First-principles data

DFT (PBE) run on rutile SnO₂ (P4₂/mnm, #136), +2% biaxial strain in the (001) plane, other dimensions held finished: energy relative to the unstrained cell = 9.479 meV/atom, mean in-plane stress, positive in tension = 6.088 GPa
GFN1-xTB (tight binding) run on BiTe (P-3m1) finished: volume = 30.9 Å³/atom; vs measured: volume 33.89 Å³/atom (diffraction)
PBE+D3(BJ) run on TaPt₃Se₈ (P2/m, #10), +2.4% biaxial strain in the (100) plane finished: energy relative to the unstrained cell = 9.253 meV/atom, mean in-plane stress, positive in tension = 2.974 GPa
SevenNet-0 (machine-learned potential) run on NaCl-type HfC, +0.5% biaxial strain in the (001) plane (remark: without LO-TO splitting) finished: highest zone-center phonon frequency = 362 cm-1
GFN1-xTB (tight binding) run on In₃PAs₂ (Pmm2, #25), -2% biaxial strain in the (001) plane finished: volume = 27.1 Å³/atom
EAM (force field) run on Fe₅Pt₃Ni₄ (Pm, #6) finished: volume = 11.7 Å³/atom
PET-OMat-S (machine-learned potential) run on HfVO4 (Pmc21) finished: lowest optical phonon at the zone centre (negative if imaginary) = 20.88 cm⁻¹
r2SCAN meta-GGA run on Nb₂TiWO₈ (Cm, #8), -0.75% uniaxial strain along [001] finished: longest distance from Ti to its first shell of neighbours = 2.272 Å, mean transverse strain = 0.288 %
GW (G0W0 from LDA) run on ordered Sn₀.₅Si₀.₅O₂ (Cmmm, #65) finished: calculated band gap = 4.27 eV
DFT-LDA run on ordered In₀.₅Ga₀.₅Sb (P3m1, #156), +4.5% shear strain between [11-20] and [1-100] finished: energy relative to the unstrained cell = 4.830 meV/atom, shear stress = 1.132 GPa
DFT (PBEsol) run on Sn₃SeTe₂ (P3̄m1, #164) finished: density = 6.495 g/cm³, mean distance to the nearest neighbour = 3.064 Å, lattice constant a = 4.370 Å, lattice constant c = 10.67 Å, mean distance from the Sn site to its 6 nearest neighbours = 3.088 Å
MACE-MPA-0 (machine-learned potential) run on TlGaPAs (P2221) finished: volume = 25.7 Å³/atom
DFT (PBEsol) run on Ru₃Cu (Pmm2, #25) (remark: without LO-TO splitting) finished: highest zone-center phonon frequency = 258 cm-1
DFT (PBEsol) run on BaCaRuO₄ (I4mm, #107), -2% biaxial strain in the (001) plane finished: lattice constant a = 3.781 Å, lattice constant c = 12.94 Å, density = 6.150 g/cm³, mean distance to the nearest neighbour = 2.113 Å, shortest distance from Ru to its first shell of neighbours = 1.893 Å, longest distance from Ru to its first shell of neighbours = 2.171 Å
DFT-LDA run on zinc-blende AlSb finished: volume = 28.5 Å³/atom; vs measured: volume 28.86 Å³/atom (diffraction)
DFT-LDA run on Ge₃C (P6̄m2, #187) (remark: doubtful) finished: density of states within about 0.2 eV of the Fermi level = 0.129 states/eV per atom
DFT (PBEsol) run on GaAlB₂N₄ (Cm, #8), +3% uniaxial strain along [001] (remark: without LO-TO splitting) finished: highest zone-center phonon frequency = 979 cm-1
DFT (PBE) run on Co2Ir2NiCu3 (P1), +1.6% biaxial strain in the (001) plane finished: volume = 12.7 Å³/atom
GW (G0W0 from PBE) run on ZnSiN₂ (P3m1, #156), +1.5% biaxial strain in the (0001) plane, other dimensions held finished: calculated band gap = 1.76 eV
PW91 run on TiTa₂Si₆ (C222, #21), +1.6% uniaxial strain along [100] finished: density of states within about 0.2 eV of the Fermi level = 0.236 states/eV per atom
WC run on alpha-Li₂O, +1% biaxial strain in the (111) plane finished: calculated band gap = 4.84 eV; vs measured: unstrained Li2O (Fm-3m): band gap 8.0 eV
WC run on Mg (I4/mmm, #139) (remark: doubtful) finished: mean Fermi velocity = 10.42 10⁵ m/s
DFT (PBEsol) run on ZrTaCu₂ (P4mm, #99) finished: lattice constant a = 4.454 Å, lattice constant c = 9.483 Å, density = 10.57 g/cm³, mean distance to the nearest neighbour = 2.690 Å, shortest distance from Cu to its first shell of neighbours = 2.634 Å, longest distance from Cu to its first shell of neighbours = 3.444 Å
DFT (PBEsol) run on TiFeO4 (C222) finished: lattice constant a = 5.217 Å, lattice constant b = 9.495 Å, lattice constant c = 5.217 Å, density = 4.310 g/cm³, mean distance to the nearest neighbour = 1.885 Å, shortest distance from Ti to its first shell of neighbours = 1.908 Å
DFT-LDA run on Ge₂SbS₂I₃ (Cmcm, #63), at 0.5 GPa (remark: doubtful) finished: hole mass (harmonic mean over directions) = 1.368 m_e
DFT (PBE) run on ordered Cd₀.₅Zn₀.₅O (R3m, #160) finished: lattice constant a = 3.428 Å, lattice constant c = 17.23 Å, density = 5.963 g/cm³, mean distance to the nearest neighbour = 2.049 Å
MACE-MPA-0 (machine-learned potential) run on MgCd₂ZnSe₄ (Pm, #6) finished: volume = 27.8 Å³/atom
DFT (PBEsol) run on LiNbO₃ (C2/m, #12) finished: volume = 11.9 Å³/atom; vs measured: LiNbO3 (R3c): volume 10.62 Å³/atom (293 K, diffraction)
r2SCAN meta-GGA run on rock-salt LiCl (Fm-3m), -2% biaxial strain in the (110) plane finished: calculated smallest direct gap = 7.358 eV; vs measured: unstrained LiCl (NaCl structure, Fm-3m): band gap 9.5 eV (approximate value)
DFT (PBE) run on ZrFeP (Pnma, #62) finished: lattice constant a = 6.320 Å, lattice constant b = 3.755 Å, lattice constant c = 7.067 Å
SevenNet-l3i5 (machine-learned potential) run on perovskite KTaO₃, -1% biaxial strain in the (001) plane (remark: without LO-TO splitting) finished: highest zone-center phonon frequency = 541 cm-1; vs measured: unstrained KTaO3 (Pm-3m): highest zone-centre phonon 543 cm⁻¹ (powder, 300 K, infrared reflectivity)
DFT (PBEsol) run on BaScSiH (P-6m2) finished: density = 4.020 g/cm³, mean distance to the nearest neighbour = 2.501 Å, lattice constant a = 4.683 Å, lattice constant c = 4.598 Å, mean distance from the Sc site to its first shell of neighbours = 2.299 Å